When rhombohedral Li6UO6 (hexalithium uranate) [R-3m, rhombohedral] (under uniaxial strain of +2% in the [1-100] direction) is calculated with r2SCAN meta-GGA, the static dielectric constant is 6.7.
We ran GGA-PBEsol on hexagonal Pd3InSn2 [P6/mmm, hexagonal] (constrained to the Ni3InSn2 lattice) and found that its mean NN distance is 2.601 Å and its ⟨d⟩ from the Pd site to its 10 NNs is 2.614 Å.
When trigonal Sc2MgGeO5 [P3m1, trigonal] is calculated with DFT-LDA (remark: doubtful: it includes the strain energy of another functional's geometry), the enthalpy of formation is -2.91 eV per atom.
We ran SOGGA11 on delafossite copper(I) gallium oxide and found that its V/N is 11.2 Å³/atom. Measurements on it find a volume of 11.32 Å³/atom (diffraction).